Calculated properties

Task: estimate the Boltzmann equation in r2SCAN+rVV10 result for In2Zn3Te6 (R3).
Answer: fractional contribution of intermode tunnelling to κph at T = 300 K from the phonon Boltzmann equation in r2SCAN 2.06 %, lattice thermal conductivity anisotropy ratio κ_max/κ_min at 300 K (BTE, r2SCAN) 1.07, smallest principal value of the lattice thermal conductivity tensor at 300 K from the Boltzmann transport equation with r²SCAN 3.19 W/(m K), mean fractional phonon linewidth at T = 300 K from r²SCAN Boltzmann transport calculations 1.53 % and average lattice thermal conductivity at 300 K from the Boltzmann transport equation with r2SCAN 3.32 W/(m K)

Q: What does DFT-r2SCAN give for the Co6Mn5As (001) surface (Cmmm)?
A: The E_surf is 2.03 J/m².

Q: What does r2SCAN+rVV10 give for the Bi5Sn2Na4 (100) surface (P2/m)?
A: The E_surf is 0.38 J/m².

Task: estimate the DFT-r2SCAN result for In4Te3 (Pnnm).
Answer: cell volume per atom 33.2 Å³ per atom
Experimentally, it has a volume of 31.62 Å³/atom (diffraction).